Simulation summary

rock-salt cobalt(II) oxide (Fm-3m, cubic) was studied in HSEsol (remark: in its own antiferromagnetic order), where its net magnetization equals 0.00 μB per atom.

covellite CuS (P63/mmc) was studied in revTPSS, where its net magnetization equals 0.00 μB per atom.

kagome Fe3Sn2 was studied in r2SCAN+rVV10, where its net magnetization equals 1.44 μB per atom. In experiments on it, the net moment is 1.18 μB/atom (roughly, at 5 K).

rock-salt europium selenide was studied in RPBE, where its net magnetization equals 3.50 μB per atom. As measured, it has a saturation moment per atom of 3.35 μB (NaCl type, 0 K, ferromagnetic state in applied field).

Within MS2, uvarovite garnet Ca3Cr2Si3O12 (remark: in its own antiferromagnetic order) is found to have a net magnetization of 0.00 μB per atom.

Mn2ZnAs2 (manganese zinc arsenide) (P-3m1, trigonal) was studied in rev-vdW-DF2 (remark: in its own antiferromagnetic order), where its net magnetization equals 0.00 μB per atom.

Within PBE+D3, KV4O10 (potassium vanadium oxide) (Cmcm, orthorhombic) (remark: in its own antiferromagnetic order) is found to have a net magnetization of 0.00 μB per atom.

Nd3Te4 (I-43d) was studied in r2SCAN+D4 (remark: 4f moments left out), where its net magnetization equals 0.00 μB per atom.

LuFe2O4 (R-3m) was studied in vdW-DF3-opt2 (remark: in its own antiferromagnetic order), where its net magnetization equals 0.00 μB per atom. As measured, it has a saturation moment per atom of 0.4143 μB (charge-ordered layered rhombohedral-derived, magnetisation).

Within r2SCAN+D4, europium (Im-3m, cubic) (remark: in its own antiferromagnetic order) is found to have a net magnetization of 0.00 μB per atom.

Ba4Ru3O10 (barium ruthenium oxide) (Cmce, orthorhombic) was studied in BLYP (remark: in its own antiferromagnetic order), where its net magnetization equals 0.00 μB per atom.

Fe3Al2Si3O12 (Ia-3d) was studied in r2SCANh, where its net magnetization equals 0.20 μB per atom.

Within rVV10, Mo5Ge3 (P63/mcm) is found to have a net magnetization of 0.00 μB per atom.

Within revPBE+D3, monoclinic europium phosphate is found to have a net magnetization of 1.00 μB per atom.

Within vdW-DF-cx, Ti3GeC2 MAX phase is found to have a net magnetization of 0.00 μB per atom.

Within PBE0, scacchite (manganese(II) chloride) (R-3m, rhombohedral) (remark: in its own antiferromagnetic order) is found to have a net magnetization of 0.00 μB per atom.

TmPt3 (Pm-3m) was studied in OFR2 (remark: 4f moments left out), where its net magnetization equals 0.00 μB per atom.

Within DFT (PBE), EuO (Fm-3m) is found to have a net magnetization of 3.48 μB per atom. In the lab, it shows a saturation moment per atom of 3.45 μB.

Within LAK, C15 LuRh2 (Fd-3m) is found to have a net magnetization of 0.00 μB per atom.

ferberite (iron tungstate) was studied in DFT-LDA (remark: in its own antiferromagnetic order), where its net magnetization equals 0.00 μB per atom.

europium(II) fluoride (Fm-3m, cubic) was studied in DFT (PBEsol), where its net magnetization equals 2.33 μB per atom.

Ba2Cu3O4Cl2 (I4/mmm, tetragonal) was studied in vdW-DF-cx, where its net magnetization equals 0.07 μB per atom.

Within HSEsol, Eu2ZnGe2OS6 (P-421m) is found to have a net magnetization of 1.17 μB per atom.

Within r2SCAN meta-GGA, calcite-type iron borate (R-3c, rhombohedral) (remark: in its own antiferromagnetic order) is found to have a net magnetization of 0.00 μB per atom.

AlB2-type VB2 (P6/mmm) was studied in r2SCAN+D4, where its net magnetization equals 0.00 μB per atom.

NiPS3 (C2/m) was studied in HSE06+D3 (remark: D3 may have made this false; in its own antiferromagnetic order), where its net magnetization equals 0.00 μB per atom.

Within DFT (PBEsol), FeTe2O5Br (P21/c, monoclinic) (remark: in its own antiferromagnetic order) is found to have a net magnetization of 0.00 μB per atom.

Within PBE0, cobalt orthosilicate (Pnma, orthorhombic) is found to have a net magnetization of 0.21 μB per atom.

Fe3Al2Si4 (iron aluminum silicide) (Cmcm, orthorhombic) was studied in r2SCAN+rVV10, where its net magnetization equals 0.00 μB per atom.

L12 CoPt3 was studied in vdW-DF3-opt2, where its net magnetization equals 0.71 μB per atom. Experimentally, CoPt3 (Pm-3m) has a saturation moment per atom of 0.61 μB.

η-Ti4Ni2O was studied in revPBE (remark: in its own antiferromagnetic order), where its net magnetization equals 0.00 μB per atom.

B2 ruthenium aluminide (Pm-3m, cubic) was studied in r2SCAN0, where its net magnetization equals 0.10 μB per atom.